{"compound": "hexagonal Ga2S3", "system": "copper at the gallium position (site 1 of 2), 1 in every 12 substituted", "method": "rVV10", "theoretical max. energy gap near E_F [eV]": 1.027, "theoretical HOMO-LUMO gap [eV]": 1.027, "measured": "undoped Ga2S3 (monoclinic, Cc): band gap = 3.05 eV (single crystal, 300 K, thermoreflectance)"}
{"compound": "In4P2AsSb", "space_group": "Pmm2, orthorhombic", "system": "oxygen at the phosphorus position (site 3 of 3), 1 in every 8 substituted", "method": "HSE06", "remark": "doubtful", "net spin magnetization integrated over the cell [Bohr magnetons]": 0.000, "largest on-site spin moment [Bohr magnetons]": 0.000}
{"compound": "ZnSnSSe", "space_group": "R3m, rhombohedral", "system": "sheet, 1 ML", "method": "rev-vdW-DF2", "theoretical energy gap [eV]": 1.76}
{"compound": "wurtzite CdTe", "system": "vanadium at the cadmium position, 1 in every 18 substituted", "method": "SevenNet-0 (machine-learned potential)", "ΔE_sub [eV]": 0.92}
{"compound": "AlCo2Zr2", "space_group": "P4/mbm, tetragonal", "system": "neutral oxygen interstitial, simulation box of 30 atoms", "method": "SG4", "density of electronic states g(E) within roughly 0.4 eV on either side of the Fermi level [states/eV per atom]": 0.844}
{"compound": "Ag7Cu", "space_group": "P4/mmm", "system": "(110) surface, 8.1 Å film", "method": "PBEsol", "surface formation energy [J/m²]": 1.18}
{"compound": "PtPd14Bi", "space_group": "Amm2", "system": "neutral Pd vacancy (site 6 of 7), 32-atom cell, from the pure elements", "method": "MACE-MPA-0 (machine-learned potential)", "defect formation enthalpy ΔH_f [eV]": 0.74}
{"compound": "ordered Mg0.75Zn0.25O", "space_group": "Cm, monoclinic", "system": "(010) surface, film thickness 6.6 Å", "method": "HISS", "theoretical E_g^dir [eV]": 4.949}
{"compound": "VSnS4", "space_group": "Imma", "system": "(110) surface, 9.8 Å film", "method": "HSEsol", "remark": "doubtful", "spin polarisation of the electronic states near the Fermi level [%]": 5.08}
{"compound": "Ni2HfGe2", "space_group": "P4/nmm", "system": "(100) surface, 7.5 Å film", "method": "WC", "remark": "doubtful: it includes the strain energy of another functional's geometry", "surface formation energy [J/m²]": 1.84}
{"compound": "V2Ti5HfN4", "space_group": "Pm, monoclinic", "system": "molybdenum at the vanadium position (site 1 of 2), doped with 16.7% molybdenum", "method": "HSE06", "density of electronic states g(E) within roughly 0.4 eV on either side of the Fermi level [states/eV per atom]": 0.351}
{"compound": "Ni5Mn", "space_group": "P-62m, hexagonal", "method": "HSE06", "theoretical energy gap [eV]": 0.00}
{"compound": "PtGdP", "space_group": "P-6m2, hexagonal", "system": "(11-20) surface, film thickness 8.2 Å", "method": "HSE06", "workfunction [eV]": 3.82}
{"compound": "ordered InP0.5As0.5", "space_group": "Pmc2_1, orthorhombic", "method": "HLE17", "theoretical energy gap [eV]": 0.40}
{"compound": "TaMgN2", "space_group": "I4_1/amd, tetragonal", "method": "MS-B86bl", "remark": "doubtful: it includes the strain energy of another functional's geometry", "formation energy per atom [eV atom⁻¹]": -0.96}
{"compound": "In7P2Sb5", "space_group": "P1, triclinic", "system": "tellurium at the antimony position (site 5 of 5), 1 in every 10 substituted", "method": "HSE06", "remark": "doubtful: it includes the strain energy of another functional's geometry", "ΔE_sub [eV]": 0.20}
{"compound": "Pt3NiCo2Cr2", "space_group": "Fmmm, orthorhombic", "method": "r2SCAN", "remark": "doubtful: the cell isn't fully relaxed", "average volume per atom [Å3/atom]": 13.4}
{"compound": "D022 TaAl3", "space_group": "I4/mmm", "system": "Zn substituting for Ta, 1 in 9", "method": "r2SCAN", "cell parameter a [angstrom]": 3.859, "lattice parameter c [angstrom]": 8.441, "avg. dopant–NN distance (12 neighbors) [angstrom]": 2.825, "relative variation of the volume per atom [%]": 0.473}
{"compound": "Sn3ZrS4Se4", "space_group": "Cm, monoclinic", "method": "r2SCAN+rVV10", "theoretical max. energy gap near E_F [eV]": 0.439, "theoretical HOMO-LUMO gap [eV]": 0.439}
{"compound": "Al2GaAsSb2", "space_group": "Cm, monoclinic", "method": "WC", "theoretical E_g^dir [eV]": 0.815}
{"compound": "CrB-type YSi", "method": "r2SCAN", "formation energy per atom [eV atom⁻¹]": -0.92, "measured": "formation enthalpy = -135 kJ/mol (298 K)"}
{"compound": "Ag4Mg2Sr", "space_group": "I4/mmm, tetragonal", "system": "(100) surface, film thickness 3.6 Å", "method": "HSE06", "remark": "doubtful: it includes the strain energy of another functional's geometry", "surface formation energy [J/m²]": 0.87}
{"compound": "Rh5W3", "space_group": "Amm2, orthorhombic", "system": "neutral rhodium vacancy (site 2 of 3), simulation box of 32 atoms", "method": "HSE06", "density of electronic states g(E) within roughly 0.4 eV on either side of the Fermi level [states/eV per atom]": 0.601}
{"compound": "ZnCuPt2Sc4", "system": "(11-20) film, thickness ≈ 9 Å, indexed as {110} in the underlying cubic cell, Fe substituted for the outermost Cu", "method": "HSE06", "workfunction [eV]": 3.61}
{"compound": "CaIrO3", "space_group": "R-3", "method": "PBEsol", "density of electronic states g(E) within roughly 0.2 eV on either side of the Fermi level [states/eV per atom]": 0.677, "spin polarisation of the electronic states near the Fermi level [%]": -16.87, "largest on-site spin moment [Bohr magnetons]": 0.327}
{"compound": "AlInAsSb", "space_group": "Pmn2_1, orthorhombic", "system": "(110) surface, film thickness 11.2 Å", "method": "optB86b-vdW", "electron affinity χ [eV]": 4.10}
{"compound": "arsenopyrite-type RhP2", "space_group": "P2_1/c, monoclinic", "system": "(100) surface, film thickness 15.8 Å", "method": "SCAN+rVV10", "electron affinity χ [eV]": 5.27}
{"compound": "NbTa2ZrN4", "space_group": "P-6m2, hexagonal", "system": "(11-20) surface, film thickness 4.5 Å", "method": "r2SCAN+D3(BJ)", "surface formation energy [J/m²]": 3.03}
{"compound": "Zr3TiSe8", "space_group": "R-3m", "system": "sheet, 2 layers", "method": "rVV10", "remark": "doubtful: the gap is so narrow that the bands may be crossed or inverted", "theoretical E_g^dir [eV]": 0.051}
{"compound": "anorpiment (As2S3)", "system": "cadmium at the arsenic position (site 1 of 4), 1 in every 16 substituted", "method": "HSE06+D3(BJ)", "theoretical max. energy gap near E_F [eV]": 2.281, "theoretical HOMO-LUMO gap [eV]": 0.000, "measured": "undoped As2S3 (amorphous): optical gap = 2.35 eV"}
{"compound": "K6AsBi", "space_group": "P-6m2, hexagonal", "system": "(11-20) surface, film thickness 8.9 Å", "method": "r2SCAN", "surface formation energy [J/m²]": 0.30}
{"compound": "CdZn4SeTe4", "space_group": "Imm2", "method": "PET-OMat-S (machine-learned potential)", "remark": "without LO-TO splitting", "highest-frequency Γ mode without LO–TO splitting [1/cm]": 199}